Computed values

VMo3S7Se (No. 8) / HSE06+D3(BJ) / volume: 16.7 Å³ per atom
gamma-tellurium dioxide, +2.25% shear strain between [010] and [100] / r²SCAN / theoretical minimum vertical band gap: 3.652 eV [measured: unstrained TeO2 (alpha-TeO2 (paratellurite), P41212): smallest direct gap = 3.79 eV (powder, diffuse reflectance spectroscopy)]
CrSi2 (Fddd), +2.25% shear strain between [010] and [100] / SevenNet-0 (machine-learned potential) / E_strained − E_unstrained: 1.406 meV per atom / shearing stress: 1.686 GPa
LuV2 (No. 191) / GGA-PBEsol / Debye temperature from elastic constants: 264.5 K
Ba2SnTe3 (No. 15), -0.75% biaxial strain in the (001) plane / HSE06 / volume: 40.2 Å³ per atom
Cs2CdPb (No. 63) / GGA-PBEsol / theoretical minimum vertical band gap: 0.218 eV
MnBGe (No. 11) / GGA-PBEsol / average DOS within approximately ±0.2 eV of the Fermi level: 0.230 states/eV per atom
2H-tungsten ditelluride, at 2 GPa / TM / energy at which optical absorption first reaches 10 per micrometre: 1.406 eV / reflectance at 589 nm: 45.58 % / refractive index at a wavelength of 589 nm: 4.732 / 589 nm extinction coefficient: 1.388 / refractive index at a wavelength of 193 nm: 1.625 / 193 nm extinction coefficient: 2.033
Ti3CoS6 (No. 148) / GFN1-xTB (tight binding) (remark: doubtful: it relaxed to a cell whose proportions differ from the given one's by over 8%) / average DOS within approximately ±0.2 eV of the Fermi level: 1.899 states/eV per atom
Ba4CuAuSb2 (P4/mmm) / HSE06 / theoretical E_gap: 0.64 eV
carbon dioxide (No. 60) / SevenNet-l3i5+D3(BJ) (machine-learned potential) / volume: 14.4 Å³ per atom [measured: CO2 (Pa-3): volume = 14.82 Å³/atom (150 K, diffraction)]
sulfur (No. 15), -0.75% biaxial strain in the (100) plane / TPSSh / theoretical minimum vertical band gap: 3.241 eV
Fe4CoPt3 (No. 123) / HSE06 / formation energy per atom: -0.49 eV per atom
Zr2HfS4Se2 (No. 8), on the lattice of Zr2TiS4Se2 / r²SCAN+D3(BJ) / mean nearest-neighbour (NN) spacing: 2.558 angstrom / average distance from the Hf site to its 6 nearest neighbors: 2.583 angstrom
ScCu4Sb2 (No. 136) / PET-OMat-S (machine-learned potential) / shear modulus (VRH average): 16.06 GPa / E_VRH: 45.54 GPa / elastic stiffness constant C11: 105.4 GPa / elastic stiffness constant C12: 79.85 GPa / elastic stiffness constant C13: 79.73 GPa / elastic stiffness constant C33: 153.4 GPa
β-indium monoselenide, +2% biaxial strain in the (0001) plane, other dimensions held / r²SCAN+D3(BJ) / theoretical minimum vertical band gap: 0.561 eV [measured: InSe (P63/mmc): band gap = 1.34 eV (as the energy of the lowest free exciton, at 17 K, by optical absorption, on a single crystal)]